Calculated properties

Task: estimate the r²SCAN result for ZnSnTeO6 (P321).
Answer: field gradient Vzz (Zn) -1.18 ×10²¹ V/m², field gradient's asymmetry (Zn) 0.46, quadrupole coupling size (Zn) 3.49 MHz, highest NQR line (Zn) 1.01 MHz, field gradient Vzz (Sn) -3.71 ×10²¹ V/m² and field gradient's asymmetry (Sn) 0.03

Experimentally, GdRh3C (Pm-3m) has a saturation moment per atom of 1.368 μB (cubic perovskite, ceramic, 2 K, isothermal magnetisation).
Task: estimate the r²SCAN result for GdRh3C (Pm-3m).
Answer: magnetic moment 0.00 μB per atom

Task: estimate the r²SCAN result for LaMgRh2 (P4/mmm).
Answer: quadrupole coupling size (Mg) 4.19 MHz, highest NQR line (Mg) 1.26 MHz, field gradient Vzz (Rh) -9.07 ×10²¹ V/m² and field gradient's asymmetry (Rh) 0.43

Task: estimate the r²SCAN result for TiPd6Cu2 (C2/m).
Answer: mean Bader basin volume (Ti) 9.3 Å³, mean Bader basin volume (Pd) 15.9 Å³ and mean Bader basin volume (Cu) 11.7 Å³